## WRu5Al4 [P4/mmm]
PET-OMat-S (machine-learned potential) results
elastic stiffness constant C44: 120.0 GPa
Hill-averaged Poisson ratio: 0.302
aggregate compressional wave velocity V_P: 5.907 km/s
shear sound speed (polycrystalline): 3.144 km/s
Θ_D (elastic): 435.1 K

## Zr3Ti3SiAs2 [P-62m]
GGA-PBEsol results
K_0: 150 GPa

## AgCu4Sn [F-43m]
r²SCAN results
formation energy from the elements: 0.05 eV atom⁻¹

## Pd3Ag [R-3m]
r²SCAN results
atomic volume: 15.4 Å³/atom

## TiGe [P-6m2], constrained to the SnGe lattice
GGA-PBEsol results
magnetic moment per atom: 0.25 μ_B/atom

## 2H-MoTe2 [P63/mmc], shear strain of +3% between the [1-100] and [0001] directions
HSE results
calculated minimum direct energy gap: 1.421 eV
measured: unstrained MoTe2 (P63/mmc): smallest direct gap 1.06 eV (spectroscopic ellipsometry)

## Cu2GaScTe4 [I-4], constrained to the Cu2GaAlTe4 lattice
HSE results
calculated band gap E_g: 1.48 eV

## ordered BeS0.5Se0.5 [P-4m2], pressure: 8 GPa
r²SCAN results
calculated band gap E_g: 2.78 eV